First-principles data

Calculations on NdRh3C in Pm-3m with r²SCAN yield a volume of 14.9 Å³ per atom. Calculations on Na2PbO2 (sodium lead oxide) in #19 with GGA-PBEsol yield a mean electron mass of 0.98 electron masses. Calculations on a 2D sheet of GeSc2Te4 (uniaxially strained by +2.4% along a shortest lattice vector) with WC yield a hole mass (harmonic mean over directions) of 0.235 m_e. With revPBE, we obtain for NaTl-type LiAl a volume of 16.5 Å³ per atom. With MACE-MPA-0 (machine-learned potential), we obtain for ordered Sc0.75In0.25N in #166 a volume of 11.9 Å³ per atom. Calculations on TiNbCo4 intermetallic in #216 (biaxially strained by +1.5% in the (110) plane) with GGA-PBEsol yield a density of 8.575 g/cm³, a mean distance to the nearest neighbour of 2.450 Å, a shortest distance from Co to its first shell of neighbours of 2.293 Å, a longest distance from Co to its first shell of neighbours of 2.380 Å and a strain normal to the (110) plane of -1.062 %. With LDA, we obtain for HfSnPtSe6 in P3m1 a volume of 22.8 Å³ per atom. Calculations on InGa2Al3P6 (indium gallium aluminum phosphide) in #8 with SevenNet-l3i5 (machine-learned potential) (remark: without LO-TO splitting) yield a top optical phonon of 409 cm⁻¹. With LDA, we obtain for ordered Ge0.5Si0.5SSe in #5 (+0.5% uniaxial deformation along [001]) a mean electron mass of 0.49 electron masses. Calculations on Na2NiCl4 (sodium nickel chloride) in #141 (magnetic moments reversed on every other (001) plane) with GGA-PBE yield a largest spin moment on one atom of 1.456 μB. With PET-OMat-S (machine-learned potential), we obtain for Ni2PdSn in Fm-3m an energy of formation of -0.22 eV per atom. Calculations on ZrSi5N8 in #6 with GFN1-xTB (tight binding) yield a lowest optical phonon at the zone centre (negative if imaginary) of 64.77 cm⁻¹. Calculations on ordered CdSn0.5Ge0.5O3 in #146 with LAK (remark: doubtful: it includes the strain energy of another functional's geometry) yield an energy of formation of -1.76 eV per atom. With GGA-PBEsol, we obtain for ordered Ba0.5Ca0.5ZrO3 in #38 an energy of formation of -3.35 eV per atom. With r²SCAN, we obtain for CdSc2O4 (cadmium scandium oxide) in #227 a theoretical smallest direct gap of 3.385 eV. With GGA-PBEsol, we obtain for Ba2ZrSnO6 (barium zirconium tin oxide) in #123 a mean electron mass of 0.40 electron masses. With PBE0@PBE, we obtain for Al5InP4As2 in #8 a theoretical band gap of 3.05 eV. Calculations on TiVSiGe in #6 with PET-MAD-S 1.6 (machine-learned potential) yield a shear modulus (Hill average) of 48.60 GPa, a Young's modulus (Hill average) of 129.9 GPa, a Poisson's ratio (Hill average) of 0.337, a longitudinal speed of sound in a polycrystal of 5.854 km/s, a transverse speed of sound in a polycrystal of 2.906 km/s and an elastic Debye temperature of 399.1 K. Calculations on ordered Rb0.5K0.5Cl in #123 (+1.5% uniaxial deformation along [100]) with PBE+D3(BJ) yield an energy relative to the unstrained cell of 0.334 meV/atom and a uniaxial stress, positive in tension of 0.254 GPa. With AM05, we obtain for TaNb2P3 (tantalum niobium phosphide) in #139 a density of states within about 0.2 eV of the Fermi level of 0.758 states/eV per atom. Calculations on ZrVN2 (zirconium vanadium nitride) in #123 with LAK (remark: not the ground state) yield a net moment of 0.55 μB per atom. With vdW-DF2, we obtain for RuCuAl intermetallic in #216 a bulk modulus of 120 GPa. Calculations on Fe6Ga2C (iron gallium carbide) in #123 (biaxially strained by -1.2% in the (100) plane) with LDA yield a net moment of 1.11 μB per atom. With AM05, we obtain for θ-TaN in P-6m2 a density of states within about 0.2 eV of the Fermi level of 0.036 states/eV per atom. As measured, SiO2 (P3121) has a volume of 12.56 Å³/atom (298 K, diffraction). Calculations on quartz (SiO2) in #152 with GGA-PBE yield a volume of 13.4 Å³ per atom. With r2SCAN+rVV10, we obtain for ZrSi3C4 in #6 (under 3 GPa pressure) a density of states within about 0.2 eV of the Fermi level of 0.222 states/eV per atom. With r2SCAN+D4, we obtain for CsKTe (cesium potassium telluride) in #216 a volume of 53.2 Å³ per atom. Calculations on Fe7Co intermetallic in #12 (-1.5% uniaxial deformation along [001]) with EAM (force field) yield a volume of 11.5 Å³ per atom. With GGA-PBE, we obtain for SrCo3P (strontium cobalt phosphide) in #129 a largest spin moment on one atom of 1.450 μB. Calculations on ordered Sn0.5Ge0.25Si0.25O2 in #35 with GGA-PBEsol yield a lowest optical phonon at the zone centre (negative if imaginary) of 131.6 cm⁻¹. Calculations on Na3AlP2 (sodium aluminum phosphide) in #15 with HSE06@PBE yield a theoretical band gap of 2.20 eV. Measurements on NiB (Cmcm) find a volume of 8.02 Å³/atom (diffraction). With PET-OMat-S (machine-learned potential), we obtain for NiB (nickel boride) in #62 a volume of 8.0 Å³ per atom.